Simulation summary

orthorhombic BeHfB [Pmmm, No. 47] by r2SCAN meta-GGA → average volume per atom 11.3 Å³/atom
CaNbO3(OH) [Pc] by r2SCAN meta-GGA → average volume per atom 11.4 Å³/atom
monoclinic AlICl₄ [C2/c, No. 15] by rev-vdW-DF2 → average volume per atom 27.4 Å³/atom
monoclinic Th₃B₂C₃ [P2/m, No. 10] by DFT (PBEsol) → average volume per atom 15.4 Å³/atom
V2O5 [P212121] by r2SCAN meta-GGA → average volume per atom 13.3 Å³/atom; vs lab value: V2O5 (Pmmn): volume 12.91 Å³/atom (diffraction)
trigonal LiNa₂Br₃ [P3̄m1, No. 164] by r2SCAN meta-GGA → average volume per atom 24.4 Å³/atom
monoclinic Na₂TiSi₂O₇·2H₂O [C2, No. 5] by r2SCAN meta-GGA → average volume per atom 10.4 Å³/atom
cubic Nb₆GeAs [Pm3̄, No. 200] by r2SCAN meta-GGA → average volume per atom 16.9 Å³/atom
orthorhombic CdYbNa₂Sb₂ [Pmc2₁, No. 26] by r2SCAN+rVV10 → average volume per atom 27.0 Å³/atom
tetragonal GaZn₅Nb₂ [I4/mmm, No. 139] by r2SCAN meta-GGA → average volume per atom 14.9 Å³/atom
tetragonal AlInZnZr [P4/mmm, No. 123] by r2SCAN meta-GGA → average volume per atom 18.4 Å³/atom
cubic ordered Sr₀.₅Ca₀.₅Pd [Fm3̄m, No. 225] by r2SCAN meta-GGA → average volume per atom 23.5 Å³/atom
trigonal NiMg₂BaH₈ [P3̄m1, No. 164] by DFT (PBEsol) → average volume per atom 9.9 Å³/atom
tetragonal Co₂YB₂ [I4/mmm, No. 139] by r2SCAN+rVV10 → average volume per atom 11.6 Å³/atom; vs lab value: volume 11.84 Å³/atom (diffraction)
orthorhombic AlSBr [Pnma, No. 62] by r2SCAN+rVV10 → average volume per atom 25.4 Å³/atom
cubic ZnSr₂H₆ [Fm3̄m, No. 225] by r2SCAN+rVV10 → average volume per atom 11.6 Å³/atom